Computed values

DFT-PBE gives an ultrathin sheet of TiSeTe a theoretical Eg (direct) of 0.577 eV.

PBE0 gives BaLiTeF [P4/nmm] a theoretical Eg (direct) of 4.108 eV.

r²SCAN+D3(BJ) gives In6AlAs7 [I-4m2] a theoretical Eg (direct) of 0.556 eV.

DFT-PBEsol predicts that aluminium hydride [R-3c] ((0001)-plane biaxial strain: -2.4%, cell clamped out of plane) has a theoretical Eg (direct) of 2.631 eV. Measurements on unstrained AlH3 (R-3c) find an optical gap of 3.72 eV (powder, UV-vis diffuse reflectance absorption edge).

hybrid DFT (HSE06) gives TiSi2O6 [C2] (on the lattice of Si2GeO6) a theoretical Eg (direct) of 6.299 eV.

HSE03 gives MgCd7O8 [P3m1] a theoretical Eg (direct) of 0.893 eV.

r²SCAN+rVV10 predicts that ordered Hf0.5Ti0.5Se2 [P-3m1] (remark: doubtful: the gap is so narrow that the bands may be crossed or inverted) has a theoretical Eg (direct) of 0.344 eV.

GW (G₀W₀@PBE) gives wurtzite SiGe [P63mc] a theoretical Eg (direct) of 1.090 eV.

mBJ gives ScInO3 [R32] (P = 8 GPa) a theoretical Eg (direct) of 5.273 eV.

DFT-PBE gives CsInCl2 [Cmcm] a theoretical Eg (direct) of 1.652 eV.

DFT (LDA) gives Sr2AlNbO6 [P4/mmm] (-1% biaxial strain in the (100) plane) a theoretical Eg (direct) of 0.959 eV.

revTPSS gives MgSn5O6 [Pm] (P = 2.5 GPa) a theoretical Eg (direct) of 0.998 eV.

DFT-PBEsol gives ordered AlSb0.75P0.25 [P-43m] a theoretical Eg (direct) of 0.871 eV.

HSE03 predicts that ordered Cd0.5Hg0.5S [P3m1] (ε_[11-20] = -2%, uniaxial) has a theoretical Eg (direct) of 0.876 eV.

GW (G₀W₀@PBE) predicts that ZrRuN2 [R-3m] (+3.6% shear, axes [0001] and [1-100]) has a theoretical Eg (direct) of 1.155 eV.

PBEsol0 predicts that LuInO3 [R-3] has a theoretical Eg (direct) of 5.164 eV.